Computed values

We ran DFT-PBE on NdMn6Ge6 [P6/mmm, #191] and found that its volume per atom is 14.7 Å³ per atom.

When brookite titanium dioxide is calculated with PET-OMat-S+D3(BJ) (machine-learned potential), the volume per atom is 10.8 Å³ per atom. Measurements on it find a volume of 10.72 Å³/atom (diffraction).

When orthorhombic palladium disulfide is calculated with r2SCAN+rVV10, the volume per atom is 19.0 Å³ per atom. As measured, it has a volume of 18.99 Å³/atom (diffraction).

We ran DFT-PBE on InGa2PAs2 [P3m1, #156] and found that its volume per atom is 24.7 Å³ per atom.

When SiC7 [Amm2, #38] is calculated with DFT-PBE, the volume per atom is 6.9 Å³ per atom.

We ran PET-OMat-S (machine-learned potential) on Mo4Ag [Fmmm] and found that its volume per atom is 16.1 Å³ per atom.

We ran WC on sodium iron arsenide [P4/nmm, #129] and found that its volume per atom is 17.2 Å³ per atom.

We ran GFN1-xTB (tight binding) on Ga4P2SbAs [I-4] and found that its volume per atom is 24.3 Å³ per atom.

When Cs3AgCl4 [Pm-3m, #221] is calculated with MACE-MPA-0 (machine-learned potential), the volume per atom is 39.0 Å³ per atom.

We ran DFT-PBEsol on InAl2P2As [P3m1, #156] and found that its volume per atom is 22.9 Å³ per atom.

We ran DFT-r2SCAN on Nb6B3C [Amm2, #38] and found that its volume per atom is 12.5 Å³ per atom.

We ran DFT-r2SCAN on In4GaAs2Bi3 [I-4m2, #119] and found that its volume per atom is 32.9 Å³ per atom.

When ZnCd3Te2Se2 [Cmm2, #35] is calculated with DFT (LDA), the volume per atom is 28.4 Å³ per atom.

We ran MACE-MPA-0 (machine-learned potential) on WMo [P21/m] and found that its volume per atom is 15.9 Å³ per atom.

We ran DFT (LDA) on Sr4Se3S [Pm-3m, #221] and found that its volume per atom is 28.1 Å³ per atom.

We ran MACE-MPA-0 (machine-learned potential) on BaSrHf2O6 [Cmmm, #65] and found that its volume per atom is 14.5 Å³ per atom.

We ran DFT-PBE on Nb6CN2 [P-31m] and found that its volume per atom is 13.7 Å³ per atom.

When HfTiSe4 [Pc, #7] is calculated with DFT-PBEsol, the volume per atom is 21.3 Å³ per atom.

We ran PET-MAD-S 1.6 (machine-learned potential) on TiNbGeSi3 [C222, #21] and found that its volume per atom is 14.6 Å³ per atom.

When Na5SrCaP3 [I-4m2] is calculated with SevenNet-l3i5 (machine-learned potential), the volume per atom is 26.3 Å³ per atom.

When Co3NiAg4Cu8 [P3m1, #156] is calculated with PET-OMat-S (machine-learned potential), the volume per atom is 13.2 Å³ per atom.

When zirconium nitride [Immm, #71] is calculated with PET-OMAD-S (machine-learned potential), the volume per atom is 11.8 Å³ per atom. In experiments on ZrN (Fm-3m), the volume is 11.99 Å³/atom (diffraction).

We ran MACE-MPA-0 (machine-learned potential) on Ti5NiPd2Si8 [Pm, #6] and found that its volume per atom is 14.5 Å³ per atom.

We ran SevenNet-l3i5+D3(BJ) (machine-learned potential) on zinc-blende ZnS [F-43m] and found that its volume per atom is 19.5 Å³ per atom. As measured, ZnS (F-43m) has a volume of 19.84 Å³/atom (diffraction).

When ScGaN2 [P3m1, #156] is calculated with PET-OMAD-S (machine-learned potential), the volume per atom is 12.8 Å³ per atom.

We ran PET-OMat-S+D3(BJ) (machine-learned potential) on K4AgAuBi2 [C2/m, #12] and found that its volume per atom is 34.0 Å³ per atom.

We ran DFT-PBEsol on MgZnGa4O8 [F-43m, #216] and found that its volume per atom is 10.4 Å³ per atom.

When ScNbB2 [Pmn2_1, #31] is calculated with PET-MAD-S 1.6 (machine-learned potential), the volume per atom is 12.1 Å³ per atom.

When alpha-SnS [Pnma] is calculated with DFT-PBE, the volume per atom is 25.7 Å³ per atom. When it is measured, the volume is 24.31 Å³/atom (diffraction).

We ran PET-MAD-S 1.6 (machine-learned potential) on body-centered cubic strontium and found that its volume per atom is 55.7 Å³ per atom. In experiments on Sr (Fm-3m), the volume is 56.32 Å³/atom (diffraction).

When dhcp aluminum [P6_3/mmc, #194] is calculated with DFT (LDA), the volume per atom is 15.7 Å³ per atom. When Al (Fm-3m) is measured, the volume is 16.41 Å³/atom (diffraction).

We ran EAM (force field) on Pt2AgCu4Al3 [Cm, #8] (remark: doubtful: it relaxed to a cell whose proportions differ from the given one's by over 8%) and found that its volume per atom is 14.9 Å³ per atom.